DFT results

| crystal | space group | system | theory | remark | calculated band gap E_g [eV] | expt. |
|---|---|---|---|---|---|---|
| Mg2Cd5S7 | R3m | - | HISS | - | 2.96 | - |
| half-Heusler titanium cobalt antimonide | - | - | PBE0 | - | 2.21 | - |
| monoclinic CuBO2 | C2/m | - | HSE | - | 3.65 | - |
| MnTiF6 | P-1 | - | HSE | - | 3.97 | - |
| MoSi4C5 | P3m1 | - | DFT-LDA | - | 0.00 | - |
| tetragonal LaPtGe | I41md | - | vdW-DF-cx | - | 0.00 | band gap = 0 eV (a metal, no gap) |
| Ga3BP4 | R3m | -1% uniaxial strain along [0001] | HSE | - | 1.54 | - |
| Zr2Sb | P4/nmm | - | HSE | - | 0.00 | - |
| trigonal YLuZr | P3m1 | - | GGA-PBEsol | - | 0.00 | - |
| Rb2CaMgF6 | Fm-3m | - | r²SCAN | - | 7.95 | - |
| Ba2ZrGeO6 | Fm-3m | - | WC | - | 3.80 | - |
| Ba6Sr2MgCa3 | Imm2 | +0.75% uniaxial strain along [100] | HSE | - | 0.00 | - |
| tetragonal Ba2CaRuS6 | I4/m | - | PBEsol+SOC | - | 0.00 | - |
| BaAgSbSe3 | P21/m | - | HSE | - | 1.27 | - |
| tetragonal CsCuC2 | P4/mmm | - | HISS+SOC | - | 3.23 | - |
| orthorhombic In5PAs2Sb2 | Imm2 | [100]–[001] shear strain: +2.4% | DFT-LDA | - | 0.00 | - |
| monoclinic In2AlGaN3Sb | Cm | - | HSE | - | 0.00 | - |
| rhombohedral Zn5S2SeTe2 | R3m | +0.5% uniaxial strain parallel to [1-100] | HSE | - | 1.27 | - |
| tetragonal AgNi2AlO4 | I-42m | +2.4% biaxial strain parallel to (110), zero out-of-plane strain | HSE | - | 2.05 | - |
| orthorhombic Hf2ZrTiO8 | Cmm2 | - | HSE | - | 4.31 | - |
| trigonal Cd2HgS2Te | P3m1 | - | GGA-PBEsol | - | 0.00 | - |
| ZrSnS3Se | P3m1 | - | rVV10 | - | 0.55 | - |
| tetragonal Sc2InAlN4 | P4mm | - | HSE | - | 1.29 | - |
| Ti3S5Se | P3m1 | - | HSE06+D3(BJ) | - | 0.28 | - |
| monoclinic PbSi2Ge2 | Cm | - | HSE | doubtful | 0.23 | - |
| orthorhombic diboron trisulfide | Cmc21 | - | rMGGAC | - | 2.84 | B2S3 (phase not stated): band gap = 3.7 eV |
| monoclinic VTaO5 | C2/c | - | HSE | - | 3.81 | - |
| trigonal BaBeAsH | P3m1 | - | DSH | - | 2.24 | - |
| tetragonal ordered MgSe0.5Te0.5 | I-42d | +2.4% (001) biaxial strain | r²SCAN | - | 2.86 | - |
| orthorhombic VAuAl | Cmcm | - | r²SCAN | - | 0.00 | - |
| zinc-blende beryllium telluride | - | - | N12-SX | - | 2.74 | band gap = 2.8 eV |
| Pd2B | Pnnm | - | HSEsol | - | 0.00 | - |